Computed values

| compound | space group | system | measured | theory | remark | result |
|---|---|---|---|---|---|---|
| orthorhombic Rh2Pd7 | Fmmm | - | - | DFT (LDA) | doubtful: the smearing may have much effect on the result | total magnetic moment per atom 0.00 μB per atom |
| tetragonal Ag2CuNTe4 | P-421m | - | - | OFR2 | - | density of states within about 0.4 eV of the Fermi energy 0.528 states/eV per atom |
| monoclinic CoPtIr2Ge2Si6 | Pm | - | - | DFT (r2SCAN) | - | density of states within about 0.4 eV of the Fermi energy 0.265 states/eV per atom |
| C20F14N4 | P-1 | at 3 GPa | - | rVV10 | doubtful | hole effective mass mh* harmonically averaged over directions 5.083 m0 |
| rhombohedral Nb3Cr3Ge2 | R32 | - | - | PET-OMat-S (machine-learned potential) | - | bulk modulus B 185 GPa |
| trigonal NaLiZnTe2 | P3m1 | +1.5% biaxial strain parallel to (0001) | - | DFT (r2SCAN) | - | calculated Eg^dir 1.316 eV |
| orthorhombic CuSnPAs | I212121 | - | - | DFT (PBEsol) | - | formation energy from the elements 0.00 eV/atom |
| trigonal MgCdHg2S4 | P3m1 | - | - | hybrid DFT (HSE06) | - | calculated band gap 1.09 eV |
| monoclinic InGa5Te3Se3 | Cm | at p = 0.5 GPa | - | r2SCAN+D3(BJ) | - | unit-cell edge length a 16.91 Å; unit-cell edge length b 3.956 Å; lattice parameter c 10.28 Å; volumetric mass density 5.370 g/cm^3; mean NN distance 2.508 Å; minimum first-shell coordination distance d_min of Te 2.629 Å |
| rhombohedral InGa3N4 | R3m | same cell size and shape as InAl3N4 | InGa3N4 (alloy, P63mc): band gap 2.55 eV (film, 105 nm, 295 K, optical transmission) | DFT (r2SCAN) | - | calculated band gap 1.13 eV |
| tetragonal TiMn2Fe5 | I4/mmm | +1.5% biaxial strain parallel to (001) | - | DFT (PBEsol) | doubtful: it relaxed to a cell whose proportions differ from the given one's by over 8% | density of states within about 0.2 eV of the Fermi energy 1.122 states/eV per atom; spin polarization near the Fermi level -14.29 %; largest atomic spin magnetic moment 1.487 Bohr magnetons; strain energy Es 5.667 meV/atom; average in-plane stress (σxx + σyy)/2 (tensile > 0) 5.163 GPa |
| tetragonal Gd3TiO | P-4m2 | - | - | DFT (PBEsol) | doubtful | volumetric mass density 8.310 g/cm^3; mean NN distance 2.567 Å; unit-cell edge length a 4.758 Å; lattice parameter c 4.728 Å; average distance from the Ti site to its 12 nearest neighbors 3.357 Å |
| cubic Mn4FeRu3Ni4Sn4 | P-43m | - | - | DFT (r2SCAN) | - | density of states within about 0.4 eV of the Fermi energy 0.360 states/eV per atom; spin polarization near the Fermi level 40.06 %; largest atomic spin magnetic moment 3.800 Bohr magnetons |
| tetragonal Ni5GaAs | P4/mmm | - | - | hybrid DFT (HSE06) | doubtful: it includes the strain energy of another functional's geometry | formation energy from the elements -0.35 eV/atom |
| orthorhombic PrBiSe3 | Cmcm | - | - | PET-OMat-S (machine-learned potential) | without LO-TO splitting | ω_max(Γ) 179 cm-1 |
| C4Cl3CoO4Si | R3 | at 3 GPa | - | rVV10 | doubtful | hole effective mass mh* harmonically averaged over directions 6.689 m0 |